| compound | space group | case | measured | functional | remark | calculated E_g [eV] |
|---|---|---|---|---|---|---|
| Y3O | P6322 | - | - | r2SCAN | - | 0.00 |
| KNa2P | Immm | - | - | HSEsol | - | 1.66 |
| In3VSe4 | I-43m | - | - | PBEsol+DMFT | - | 1.24 |
| rhombohedral KNbO3 | R3m | +2% biaxial strain in the (11-20) plane, other dimensions held | - | PBEsol | - | 2.38 |
| Cu2SnSSe2 | Cmc2_1 | - | - | M06-HF | - | 6.01 |
| ordered Ga0.25Al0.75N | C2/m | external pressure of 8 GPa | Ga0.25Al0.75N (alloy, wurtzite, P63mc): band gap 5.25 eV (film, 300 K, deep-UV photoluminescence) | HSE06 | - | 4.89 |
| Ag4SiGeSe6 | Cm | at the lattice parameters of Ag4SiGeS6 | - | BLYP | - | 0.00 |
| GaY2Ag | Fm-3m | - | - | r2SCAN | - | 0.00 |
| sodium bisulfide | I4/m | - | - | r²SCAN-L | - | 3.40 |
| Rb2CaCl2I2 | I4/mmm | (001) plane strained biaxially by +2%, remaining dimensions unchanged | - | HSE06 | - | 5.08 |
| In6AlP7 | I-4m2 | - | - | LDA | - | 0.66 |
| WPdPt | Cmcm | +2.4% isotropic strain within the (100) plane | - | vdW-DF3-opt1 | - | 0.00 |
| GeSi2 | P-3m1 | +3% biaxial strain in the (0001) plane, other dimensions held | - | evGW0@r²SCAN | - | 0.96 |
| MgSe | P42/mnm | - | MgSe (zincblende, F-43m): band gap 4.0 eV | HSE06 | - | 3.62 |
| Ca2CuAl3 | R-3m | - | - | HSE06 | - | 0.00 |
| zinc-blende GaSb | F-43m | - | band gap 0.7 eV (ZnS type, 298 K) | HSE06 | - | 0.72 |
| antifluorite dimagnesium silicide | - | +1% isotropic strain within the (110) plane | unstrained Mg2Si (antifluorite, Fm-3m): band gap 0.78 eV | HSE06 | - | 0.56 |
| rutile hafnium dioxide | - | - | HfO2 (phase not stated): band gap 5.8 eV | SCAN+rVV10 | - | 4.42 |
| TiAg2In | P4mm | - | - | r2SCAN | - | 0.00 |
| ordered ZnS0.8Te0.2 | R3m | - | - | HSE06 | - | 1.19 |
| CoCu4Sn | F-43m | - | - | PBEsol | not the ground state | 0.00 |
| manganese fluorotitanate | Fm-3m | +2% [111] uniaxial strain | - | PBEsol+DMFT | - | 4.82 |
| NiCuIn4 | P4/mmm | at 3 GPa | - | HSE06 | - | 0.00 |
| Ba2SnNbO6 | Fm-3m | at the lattice parameters of Ba2SnBiO6 | - | vdW-DF-cx | - | 0.00 |